Computed values

Q: What does derived from displacements and Berry phases for the dielectric response (r2SCAN) give for Mg3MnTe4 (space group P-4m2)?
A: The lowest IR-active phonon frequency is 181 cm-1.

Task: estimate the HSE06, on the structure from r2SCAN, of the electrons alone, at long wavelengths result for Cr8O21 (space group No. 2).
Answer: double refraction 0.184 and refractive index n 2.006

Q: What does r²SCAN give for Sc2GaAs (space group No. 63)?
A: The incompressibility is 84 GPa.

Task: estimate the GGA-PBEsol result for La4Mg (space group No. 87).
Answer: logarithmically averaged phonon energy ħω_log 6.7 meV, clean-limit London penetration depth 82 nm, intrinsic coherence length ξ0 25 nm, superconducting gap variation over the Fermi surface 16 % and product λ⟨ω²⟩ of EPC constant and mean square phonon frequency 76 meV²

Q: What does r²SCAN give for Y4TiN5 (space group No. 139)?
A: The magnetization M is 0.00 μB per atom.

Q: What does r²SCAN give for a (101)-oriented surface of Hf2Ni2Rh4B (space group No. 139)?
A: The WF is 5.07 eV.

Q: What does HSE06+D3 give for NbCl4 (space group No. 12) (temperature: 300)?
A: The HSE06 κph(300 K) along the crystallographic c axis from the Peierls–Boltzmann equation is 0.95 W/m-K.

Q: What does r²SCAN give for ZnTeO4 (space group No. 13)?
A: The maximum directional lattice thermal conductivity at room temperature from the Boltzmann transport equation with r2SCAN is 8.09 W/m-K.

Task: estimate the r²SCAN result for the (111) surface of HoRh2P2 (space group P4/nmm).
Answer: E_surf 1.15 J/m^2

Q: What does r²SCAN give for calcite LuBO3 (temperature: 100)?
A: The c-axis lattice thermal conductivity at 100 K from the Boltzmann transport equation with r2SCAN is 38.86 W/m-K.

Task: estimate the G0W0@r2SCAN result for LaAsO3 (space group No. 11).
Answer: G0W0 Fermi surface complexity factor for holes 3.1, hole mass mh at the G_0W_0 level (min. over directions) 0.67 m0, maximum directional hole effective mass (G₀W₀) 8.48 m0, assured p-type complexity factor calculated with G0W0 2.5 and assured hole density-of-states effective mass (G0W0) 2.15 m0

Task: estimate the r2SCAN's bands fitted to HSE06's (with spin-orbit coupling) result for skutterudite Sn3Ir2S3.
Answer: SOC-included HSE06 gap of the input bands 1.34 eV

Q: What does r²SCAN give for TaNbW (space group No. 42)?
A: The cell volume per atom is 17.2 Å³/atom.

Q: What does r²SCAN give for Sr3GeBr2 (space group Immm)?
A: The r2SCAN phonon thermal conductivity in the a direction at room temperature from Boltzmann transport theory is 1.36 W/m-K, the component of the lattice thermal conductivity tensor along b at room temperature (DFT-r2SCAN, BTE) is 2.21 W/m-K, the c-axis lattice thermal conductivity at room temperature from the Boltzmann transport equation with r2SCAN is 0.63 W/m-K, the phonon MFP at 50% of cumulative κL at room temperature from the Boltzmann transport equation with r2SCAN is 11.2 nm, the directionally averaged lattice thermal conductivity κl at room temperature for a monoisotopic composition (Peierls–Boltzmann equation, r2SCAN) is 1.42 W/m-K and the 4-phonon to total scattering rate ratio for heat-carrying modes (phonon BTE, r2SCAN, 300 K) is 28.4 %.

Task: estimate the r²SCAN result for KSi (space group No. 142).
Answer: density ρ 1.85 g/cc, ΔE vs. competing phases 15 meV/atom and E_coh 2.89 eV atom⁻¹

Task: estimate the r²SCAN result for A15 Nb3Te.
Answer: density ρ 9.22 g/cc, ΔE vs. competing phases 29 meV/atom, E_coh 5.62 eV atom⁻¹ and total density of states (TDOS) at EF 0.51 per eV per atom

Q: What does r2SCAN+U give for WMoO4 (space group No. 14)?
A: The modulus of elasticity in shear is 99 GPa and the Young's modulus (Y) is 259 GPa.

Q: What does a photodiode's simulation (drift-diffusion, with HSE06's gap and AMSET on r2SCAN's bands) give for eulytite (Bi4Si3O12)?
A: The photodiode 3 dB bandwidth is 0.53 GHz, the bandwidth × quantum efficiency is 0.53 GHz, the saturation photocurrent per unit area is 74.5 A/cm² and the quantum efficiency at a wavelength of 248 nm is 100 %.

Q: What does r²SCAN give for Y2Zr2N3 (space group No. 166) (remark: the magnetic order is undecided)?
A: The maximum local magnetic moment is 0.04 μB, the saturation magnetization is 0.03 T and the magnitude of the spin polarization at the Fermi level is 32 %.

Task: estimate the r2SCAN+rVV10 result for the (0001) surface of BaCu4As2 (space group R-3m).
Answer: E_surf 1.07 J/m^2

Task: estimate the r²SCAN result for alpha-ZnP2O6.
Answer: r2SCAN phonon thermal conductivity in the a direction at room temperature from Boltzmann transport theory 2.77 W/m-K, component of the lattice thermal conductivity tensor along b at room temperature (DFT-r2SCAN, BTE) 2.56 W/m-K, c-axis lattice thermal conductivity at room temperature from the Boltzmann transport equation with r2SCAN 7.76 W/m-K, phonon MFP at 50% of cumulative κL at room temperature from the Boltzmann transport equation with r2SCAN 8.4 nm, directionally averaged lattice thermal conductivity κl at room temperature for a monoisotopic composition (Peierls–Boltzmann equation, r2SCAN) 4.27 W/m-K and 4-phonon to total scattering rate ratio for heat-carrying modes (phonon BTE, r2SCAN, 300 K) 14.1 %

Q: What does r²SCAN give for a (110)-oriented surface of La4CoNi (space group No. 26) (no spin)?
A: The WF is 2.66 eV.

Task: estimate the r²SCAN result for the (112) surface of Th2Hg3Sn3 (space group Pmmm).
Answer: E_surf 0.74 J/m^2

Task: estimate the r2SCAN+U result for NaMnVO4 (space group No. 62).
Answer: incompressibility 86 GPa

Q: What does Boltzmann equation in r2SCAN, with Ba's mass set to 40 give for BaSbO2Cl (space group No. 63) (temperature: 300, mass of: Ba, mass: 40.0)?
A: The orientation-averaged phonon thermal conductivity at room temperature from the Boltzmann transport equation using r²SCAN and a modified mass for one element is 4.54 W/m-K, the maximum directional κL at room temperature from the r2SCAN phonon Boltzmann transport equation with one element's mass modified is 8.54 W/m-K, the r2SCAN BTE phonon thermal conductivity κph in the direction of poorest heat conduction at room temperature, with one element assigned a different mass is 1.99 W/m-K, the lattice thermal conductivity anisotropy κ_max/κ_min at room temperature with one element's mass changed (BTE, r2SCAN) is 4.29, the direction-averaged κL at room temperature without isotope scattering (r2SCAN phonon BTE, modified atomic mass for one element) is 4.58 W/m-K and the average phonon linewidth-to-frequency ratio at room temperature from the r2SCAN Boltzmann transport equation with the mass of one element modified is 2.31 %.

Task: estimate the r²SCAN result for ZnTe (space group No. 216) (temperature: 300).
Answer: c-axis lattice thermal conductivity at room temperature from the Boltzmann transport equation with r2SCAN 19.19 W/m-K and lattice thermal conductivity enhancement on isotopic purification at room temperature (r2SCAN) 4.33 %
In experiments on ZnTe (F-43m), the thermal conductivity is 18 W/(m K) (300 K).

Task: estimate the r²SCAN result for ScIrSb (space group No. 62).
Answer: modulus of elasticity in shear 38 GPa and Young's modulus (Y) 104 GPa

Task: estimate the r²SCAN result for Zr2RhAl3 (space group No. 166).
Answer: density ρ 5.94 g/cc, ΔE vs. competing phases 7 meV/atom, E_coh 5.39 eV atom⁻¹ and total density of states (TDOS) at EF 0.67 per eV per atom

Task: estimate the HSE result for Ca3GaAs3 (space group No. 62).
Answer: calculated band gap Eg 1.02 eV

Task: estimate the r²SCAN result for Mg2TeO5 (space group No. 63) (temperature: 300).
Answer: c-axis lattice thermal conductivity at room temperature from the Boltzmann transport equation with r2SCAN 7.77 W/m-K

Task: estimate the r²SCAN result for anti-PbCl2-type Rb2S.
Answer: cell volume per atom 35.2 Å³/atom
As measured, Rb2S (Fm-3m) has a volume of 37.31 Å³/atom (diffraction).

Task: estimate the r²SCAN result for SrAg4Si2 (space group No. 65).
Answer: hyperbolic bandwidth 0.00 eV, C*ab 2, CIELAB L* 77, a* (+ red, − green) 0.00, CIELAB b* 2 and lowest plasma energy Ep over electric-field directions 5.37 eV